Computed values

When C6Hf5Nb4 [P1, triclinic] is calculated with HSE03, the computed band gap Eg is 0.0 eV. We ran r²SCAN+D3(BJ) on AsAu4K2PSe8 [P222, orthorhombic] and found that its computed band gap Eg is 0.8 eV. When the (11-20) face of BaF6Ti [R-3m, rhombohedral] (3.7 Å thick) is calculated with GGA-PBEsol, the computed band gap Eg is 4.9 eV. When the (10-10) face of Ga3RuSr2 [P6_3/mmc, hexagonal] (14.9 Å thick) is calculated with HSE, the computed band gap Eg is 0.0 eV. We ran HSE12 on a (001) film of CaIn2Ir4Sn4 (film thickness ~14 Å, plane indexed on the ordered lattice, Si replacing the outermost Sn atoms) and found that its computed band gap Eg is 0.0 eV. When a sheet of BiIMgSr [R-3m, rhombohedral] (1 layer thick) is calculated with r²SCAN+D3(BJ), the computed band gap Eg is 1.7 eV. We ran HSE on a (100) film of In3Ru (slab thickness of about 10 Å) and found that its computed band gap Eg is 0.0 eV. When CoFe6MnNi2Pd2 [Pm, monoclinic] is calculated with HSE, the computed band gap Eg is 0.0 eV. When the (110) face of CoInIrSc [F-43m, cubic] (8.9 Å thick) is calculated with HSE, the computed band gap Eg is 0.0 eV. When the (100) face of Ag2Al2Sr [I4/mmm, tetragonal] (8.7 Å thick) is calculated with r²SCAN+SOC, the computed band gap Eg is 0.0 eV. We ran HSE on the (101) surface of BaSr2In3 [P4/mmm] (7.7 Å film) and found that its computed band gap Eg is 0.0 eV. When the (110) face of Bi2HfMgPt2 [I-42d, tetragonal] (9.1 Å thick) is calculated with HSE (remark: doubtful), the computed band gap Eg is 0.2 eV. We ran r²SCAN on Cs3KH4S2Se2 [P1] and found that its computed band gap Eg is 3.3 eV. We ran HSE on Ruddlesden-Popper O4Sr2Ti and found that its computed band gap Eg is 3.6 eV. In the lab, it shows a band gap of 3.25 eV (powder, photoelectrochemical photocurrent spectrum). We ran N12 on Br6MgSc2 [C2/m, monoclinic] and found that its computed band gap Eg is 0.0 eV. We ran HSE on the (010) surface of Rh2S3 [Pbcn] (6.0 Å film) and found that its computed band gap Eg is 0.4 eV. In the lab, bulk Rh2S3 (orthorhombic, Pbcn) shows a band gap of 0.8 eV (thermal gap).